compound; space group; method; mean atomic volume [Å³ per atom]; observed
LuGdO₃; Pnma; DFT (PBE); 14.1; -
Nb₄K₂RbCsO₁₂; I4/mmm; r2SCAN meta-GGA; 13.2; -
CdZn5Te3Se3; Cm; DFT-LDA; 25.3; -
TiHfO₄; P2₁; DFT (PBEsol); 10.4; -
Bi₃SbTe₆; Cm; SevenNet-0+D3(BJ) (machine-learned potential); 33.0; -
TaPO₅; C2/c; DFT (PBEsol); 12.9; TaPO5 (P21/c): volume = 14.08 Å³/atom (diffraction)
Ga₂Al₆Te₃Se₅; Pm; MACE-MPA-0+D3(BJ) (machine-learned potential); 26.6; -
ZrCaO₃; P3m1; DFT (PBE); 12.9; ZrCaO3 (Pm-3m): volume = 12.99 Å³/atom (diffraction)
In3AlP3Sb; Pmm2; DFT (PBEsol); 26.0; -
Nb₂Zr₂SrBa₂O₁₂; R3̄m; SevenNet-l3i5 (machine-learned potential); 14.9; -
InAgHf₄; C2/m; DFT (PBE); 21.7; -
Si3CO8; C2; MACE-MPA-0 (machine-learned potential); 12.3; -